Calculated properties

Al2GaN3 (Cm), temperature: 300 by Boltzmann equation in PBEsol → average lattice thermal conductivity at 300 K from the Boltzmann transport equation (PBEsol) 117.53 W/mK, PBEsol Boltzmann-transport lattice thermal conductivity κ_l along the lowest-κ direction at 300 K 94.88 W/mK, lattice thermal conductivity anisotropy κ_max/κ_min at 300 K (PBEsol, BTE) 1.52, mean relative phonon linewidth at 300 K (BTE, PBEsol) 0.29 %, fraction of lattice thermal conductivity due to wave-like tunneling at 300 K from the Boltzmann transport equation with PBEsol 0.11 %
ordered AgGaTe1.5S0.5 (C2), temperature: 300 by Boltzmann equation in PBEsol → average lattice thermal conductivity at 300 K from the Boltzmann transport equation (PBEsol) 1.25 W/mK, PBEsol Boltzmann-transport lattice thermal conductivity κ_l along the lowest-κ direction at 300 K 1.06 W/mK, lattice thermal conductivity anisotropy κ_max/κ_min at 300 K (PBEsol, BTE) 1.31, mean relative phonon linewidth at 300 K (BTE, PBEsol) 3.32 %, fraction of lattice thermal conductivity due to wave-like tunneling at 300 K from the Boltzmann transport equation with PBEsol 5.85 %
In4Se3 (Pnnm), temperature: 300 by Boltzmann equation in PBEsol → average lattice thermal conductivity at 300 K from the Boltzmann transport equation (PBEsol) 0.64 W/mK, PBEsol Boltzmann-transport lattice thermal conductivity κ_l along the lowest-κ direction at 300 K 0.45 W/mK, lattice thermal conductivity anisotropy κ_max/κ_min at 300 K (PBEsol, BTE) 2.07, mean relative phonon linewidth at 300 K (BTE, PBEsol) 4.40 %, fraction of lattice thermal conductivity due to wave-like tunneling at 300 K from the Boltzmann transport equation with PBEsol 20.00 % [measured: thermal conductivity 1 W/(m K) (polycrystal, 298 K, spark plasma sintered, micron-sized grains)]
rocksalt PbSe (Fm-3m), temperature: 300 by Boltzmann equation in PBEsol → average lattice thermal conductivity at 300 K from the Boltzmann transport equation (PBEsol) 1.90 W/mK, PBEsol Boltzmann-transport lattice thermal conductivity κ_l along the lowest-κ direction at 300 K 1.90 W/mK, lattice thermal conductivity anisotropy κ_max/κ_min at 300 K (PBEsol, BTE) 1.00, mean relative phonon linewidth at 300 K (BTE, PBEsol) 7.44 %, fraction of lattice thermal conductivity due to wave-like tunneling at 300 K from the Boltzmann transport equation with PBEsol 5.46 % [measured: thermal conductivity 2 W/(m K) (300 K)]
GaZn2CuTe4 (I-42m), temperature: 300 by Boltzmann equation in PBEsol → average lattice thermal conductivity at 300 K from the Boltzmann transport equation (PBEsol) 12.18 W/mK, PBEsol Boltzmann-transport lattice thermal conductivity κ_l along the lowest-κ direction at 300 K 12.01 W/mK, lattice thermal conductivity anisotropy κ_max/κ_min at 300 K (PBEsol, BTE) 1.02, mean relative phonon linewidth at 300 K (BTE, PBEsol) 1.05 %, fraction of lattice thermal conductivity due to wave-like tunneling at 300 K from the Boltzmann transport equation with PBEsol 1.13 %
Mg2BaP2 (P-3m1), temperature: 300 by Boltzmann equation in PBEsol → average lattice thermal conductivity at 300 K from the Boltzmann transport equation (PBEsol) 5.76 W/mK, PBEsol Boltzmann-transport lattice thermal conductivity κ_l along the lowest-κ direction at 300 K 4.85 W/mK, lattice thermal conductivity anisotropy κ_max/κ_min at 300 K (PBEsol, BTE) 1.28, mean relative phonon linewidth at 300 K (BTE, PBEsol) 1.34 %, fraction of lattice thermal conductivity due to wave-like tunneling at 300 K from the Boltzmann transport equation with PBEsol 1.39 %
AlHg2CuS4 (I-4), temperature: 300 by Boltzmann equation in PBEsol → average lattice thermal conductivity at 300 K from the Boltzmann transport equation (PBEsol) 1.22 W/mK, PBEsol Boltzmann-transport lattice thermal conductivity κ_l along the lowest-κ direction at 300 K 1.17 W/mK, lattice thermal conductivity anisotropy κ_max/κ_min at 300 K (PBEsol, BTE) 1.06, mean relative phonon linewidth at 300 K (BTE, PBEsol) 3.44 %, fraction of lattice thermal conductivity due to wave-like tunneling at 300 K from the Boltzmann transport equation with PBEsol 7.55 %
NiMg3O4 (Pm-3m), temperature: 300, grain: 20 by Boltzmann equation in PBEsol (remark: without scattering by spins) → average lattice thermal conductivity at 300 K from the Boltzmann transport equation (PBEsol) 33.75 W/mK, PBEsol Boltzmann-transport lattice thermal conductivity κ_l along the lowest-κ direction at 300 K 33.75 W/mK, lattice thermal conductivity anisotropy κ_max/κ_min at 300 K (PBEsol, BTE) 1.00, directionally averaged κ_L at 300 K for 20 nm grains from the PBEsol phonon BTE 9.99 W/mK